First-principles data

DFT (LDA) gives orthorhombic SnGaIrEu (Cmc2₁, No. 36) an energy of formation of -0.66 eV per atom. DFT-r2SCAN predicts that Cs2Se (Fm-3m) has an energy of formation of -1.28 eV per atom. DFT-r2SCAN predicts that monoclinic Hg₂CuAsSe₄ (Cm, No. 8) has an energy of formation of -0.19 eV per atom. DFT-r2SCAN predicts that Ba3Hf2SnO9 (P63/mmc) has an energy of formation of -3.21 eV per atom. DFT-r2SCAN predicts that tetragonal Pt₄K₂B (I4/mmm, No. 139) has an energy of formation of -0.28 eV per atom. r2SCAN+U gives orthorhombic Mn₂TlF₅ (Cmmm, No. 65) an energy of formation of -2.69 eV per atom. r2SCAN+D4 gives rhombohedral Bi₂Ge₃Te₆ (R-3m, No. 166) an energy of formation of -0.12 eV per atom. As measured, it has a formation enthalpy of -0.2515 eV/atom (powder, 298 K, EMF of concentration cells). DFT-r2SCAN predicts that Heusler SnCuRh₂ has an energy of formation of -0.37 eV per atom. r2SCAN+rVV10 predicts that Cs2Te2 (Pbam) has an energy of formation of -1.10 eV per atom. DFT-r2SCAN predicts that orthorhombic CoCs₂S₂ (Ibam, No. 72) has an energy of formation of -1.05 eV per atom. r2SCAN+U gives monoclinic VMn₂O₄ (Cm, No. 8) an energy of formation of -2.17 eV per atom. r2SCAN+rVV10 predicts that NaBa2CuThSe5 (Cm) has an energy of formation of -1.80 eV per atom.